Calculated properties

Compound	Space group	System	Method	Remark	E<sub>form</sub> [eV atom⁻¹]	expt.
MoSeTe	P6<sub>3</sub>mc	sheet, 1L	DFT-LDA	-	-0.45	-
LaCeNi<sub>5</sub>Cu<sub>5</sub>	Amm2	-	GGA-PBE	-	-0.26	-
Th<sub>2</sub>Cu	I4/mcm	-	PET-MAD-S 1.6 (machine-learned potential)	-	-0.16	-
calcium fluoride hydride	F-43m	-	r²SCAN	doubtful: it includes the strain energy of another functional's geometry	-2.44	-
hafnium titanate	P2/c	-	AM05	-	-3.33	HfTiO4 (orthorhombic alpha-PbO2 type, disordered, Pbcn): formation enthalpy -2034 kJ/mol (powder, 298 K, oxide-melt solution calorimetry with tabulated oxide enthalpies)
Ni2Cu2Al3	C2/m	-	GGA-PBE	-	-0.34	-
Sc<sub>4</sub>AlN<sub>5</sub>	C2/m	-	PET-OMAD-S (machine-learned potential)	-	-1.90	-
AlB2-type yttrium diboride	P6/mmm	-	PET-MAD-S 1.6 (machine-learned potential)	-	-0.66	-